{"compound": "LuO3V", "space_group": "Pnma", "method": "r²SCAN+U", "bulk modulus [GPa]": 204}
{"compound": "antifluorite Be2C", "method": "r²SCAN", "bulk modulus [GPa]": 207}
{"compound": "Al2CrLi2O5", "space_group": "C2/m", "method": "r²SCAN+U", "bulk modulus [GPa]": 140}
{"compound": "Zn2TeSe", "space_group": "P-4m2", "method": "r²SCAN+rVV10", "bulk modulus [GPa]": 59}
{"compound": "LaCoGe", "space_group": "I41md", "method": "r²SCAN", "bulk modulus [GPa]": 74}
{"compound": "Cl2Mn2Te", "space_group": "Ibam", "method": "r²SCAN+rVV10", "bulk modulus [GPa]": 24}
{"compound": "F5Mn2", "space_group": "C2/m", "method": "r²SCAN+U", "bulk modulus [GPa]": 72}
{"compound": "CuO", "space_group": "Cc", "method": "r²SCAN+U", "bulk modulus [GPa]": 160}
{"compound": "AlO4V2", "space_group": "P4_122", "method": "r²SCAN+U", "bulk modulus [GPa]": 201}
{"compound": "olivine CoMgO4Si", "method": "r²SCAN+U", "bulk modulus [GPa]": 141}
{"compound": "GeO4V", "space_group": "P-1", "method": "r²SCAN+U", "bulk modulus [GPa]": 249}
{"compound": "CSc2", "space_group": "P-3m1", "method": "r²SCAN", "bulk modulus [GPa]": 82}
{"compound": "Cr2SSe2", "space_group": "C2/c", "method": "r²SCAN+rVV10", "bulk modulus [GPa]": 96}
{"compound": "Fe3In2O6", "space_group": "P-1", "method": "r²SCAN+U", "bulk modulus [GPa]": 113}
{"compound": "CuS2", "space_group": "Pnma", "method": "r²SCAN+rVV10", "bulk modulus [GPa]": 84, "expt.": "CuS2 (Pa-3): bulk modulus = 98.8 GPa (powder, X-ray diffraction to 7 GPa)"}
{"compound": "Cs3HO8Se2 phase III", "method": "r²SCAN", "bulk modulus [GPa]": 22}